According to PET-OMat-S (machine-learned potential), Al3BN2P2 in Pm has an atomic volume of 13.4 Å³/atom. At the DFT-HSE06 level, SnVGe2 in Pmc21 (remark: without LO-TO splitting) shows a highest phonon wavenumber at q = 0 (without LO–TO splitting) of 316 1/cm. At the DFT-HSE06 level, AlVPd2 in P4/mmm (remark: without LO-TO splitting) shows a highest phonon wavenumber at q = 0 (without LO–TO splitting) of 317 1/cm. According to MACE-MPA-0 (machine-learned potential), Hf2Ir2BiSb in P-4m2 has a mixing enthalpy with respect to F-43m HfIrSb and F-43m HfIrBi of 3.228 meV/atom. According to r²SCANh, HgZn3SeTe3 in R3m has an atomic volume of 28.6 Å³/atom. According to HISS, CsK3H4 in I4/mmm (+2.4% biaxial strain in the (001) plane, other dimensions held) has a calculated min. direct gap of 4.001 eV. At the PBEsol+SOC level, K2Sr2AsP in P-4m2 (remark: doubtful) shows a hole effective mass (harmonic mean over directions) of 1.342 m0. At the optB88-vdW level, SrCu2GaSn in Imm2 shows a formation energy per atom of -0.26 eV/atom. At the DFT-r2SCAN level, TiTaCo2Si2 in Amm2 (-1.2% biaxial strain in the (010) plane) (remark: without LO-TO splitting) shows a highest phonon wavenumber at q = 0 (without LO–TO splitting) of 439 1/cm. According to DFT-r2SCAN, ideal beta-cristobalite GeO2 in Fd-3m has a mean high-frequency relative permittivity of 2.240, a long-wavelength index of refraction (isotropic average) of 1.497 and a linear birefringence (e-ray index minus o-ray index) of 0.000. Experimentally, GeO2 (P42/mnm) has an electronic permittivity of 4.4 (along c). Experimentally, GeO2 (amorphous) has a refractive index of 1.6. Experimentally, GeO2 (hexagonal, P3121) has a size of the birefringence of 0.04. At the HISS level, CaGe2O5 in P-1 (+1% biaxial strain in the (100) plane) shows a calculated VBM–CBM gap of 5.76 eV. According to r²SCAN50, Sr4SbTe2Cl in I4/mmm (-2.4% biaxial strain in the (100) plane) has a calculated VBM–CBM gap of 3.57 eV. According to PET-OMat-S (machine-learned potential), VSb2 in I4/mcm has an atomic volume of 20.4 Å³/atom. In experiments on it, the volume is 20.18 Å³/atom (293 K, diffraction). At the PET-MAD-S 1.6 (machine-learned potential) level, Mg3CdPd6Si2 in R3m shows a bulk modulus K of 113 GPa. At the r²SCAN+D3(BJ) level, WMo3Se4Te4 in P3m1 (+3.38% shear strain between [1-100] and [11-20]) shows a lowest optical-branch frequency at the BZ center (negative for an imaginary mode) of 15.82 1/cm. According to MS0, Zr2CP in P4/mmm has a density of states within about 0.4 eV of the Fermi energy of 0.298 states/eV per atom and a mixing enthalpy with respect to Fm-3m ZrC and Fm-3m ZrP of 258.2 meV/atom. At the DFT-r2SCAN level, Pt4TiGa3Ge4 in P-43m shows an atomic volume of 17.7 Å³/atom. At the DFT-r2SCAN level, hexagonal beta-CuCNS (+5.4% shear strain between [0001] and [1-100]) shows a lowest optical-branch frequency at the BZ center (negative for an imaginary mode) of 27.02 1/cm, a mean high-frequency relative permittivity of 4.593 and a long-wavelength index of refraction (isotropic average) of 2.143. According to SevenNet-l3i5 (machine-learned potential), MgMo2Au3 in P4/mmm has an atomic volume of 17.2 Å³/atom. At the DFT-HSE06 level, KAuCl2 in P63/mmc (remark: without LO-TO splitting) shows a highest phonon wavenumber at q = 0 (without LO–TO splitting) of 352 1/cm. According to DFT-r2SCAN, BiGaWO6 in P312 has a mean high-frequency relative permittivity of 5.838, a long-wavelength index of refraction (isotropic average) of 2.416 and a linear birefringence (e-ray index minus o-ray index) of 0.034. According to DFT-r2SCAN, PdNiGe in P4/nmm has a density of states within about 0.2 eV of the Fermi energy of 0.162 states/eV per atom, a ħω_p (directional average) of 3.401 eV, a basal-plane Drude plasma energy ħω_p of 3.463 eV, a Drude plasma frequency for light polarized along c of 3.272 eV, an orientation-averaged ρλ product of 27.55 10⁻¹⁶ Ω m² and a basal-plane ρλ of 25.88 10⁻¹⁶ Ω m². At the DFT-PBEsol level, K2PdF3Cl in Amm2 shows an atomic volume of 19.7 Å³/atom. According to r²SCAN+D3(BJ), ScTiP2 in R-3m (at 10 GPa) has a density of states within about 0.2 eV of the Fermi energy of 0.451 states/eV per atom and a mean Fermi speed of 4.937 10⁵ m/s. According to r²SCAN+rVV10, Sc3NiCu2 in Cmmm (-1.5% biaxial strain in the (001) plane) (remark: doubtful) has a strain energy per atom of 3.164 meV/atom. At the HSE06+BSE level, LuAlO3 in Imma shows a n_BSE(589 nm) of 2.002. When LuAlO3 (Pnma) is measured, the refractive index is 1.94 (single crystal, at 365 nm, Ce-activated). According to DFT-HSE06, Rh4GaAlSn2 in Pmmm (on the lattice of Co4GaAlSn2) has a calculated VBM–CBM gap of 0.00 eV. At the PET-OMat-S (machine-learned potential) level, HfGeO4 in I41/amd shows a stiffness matrix element C44 of 87.41 GPa, a ν (Hill average) of 0.311, an aggregate compressional wave velocity VP of 6.561 km s⁻¹, a polycrystalline shear wave velocity of 3.435 km s⁻¹ and a θD from the mean sound velocity of 502.0 K. At the OFR2 level, MnAg2 in P4/nmm (remark: not the ground state) shows a formation energy per atom of 0.15 eV/atom. According to DFT (LDA), CsPdH3 in P63/mmc has a formation energy per atom of -0.36 eV/atom. According to DFT-PBEsol, BaPdO3 in P6322 has a hole effective mass (harmonic mean over directions) of 2.048 m0, a modulus of rigidity (Hill average) of 34.69 GPa, an E_VRH of 92.39 GPa, a stiffness matrix element C11 of 115.6 GPa and a stiffness matrix element C12 of 70.76 GPa. According to DFT-r2SCAN, LiBC in P-6m2 has a density of states within about 0.2 eV of the Fermi energy of 0.038 states/eV per atom.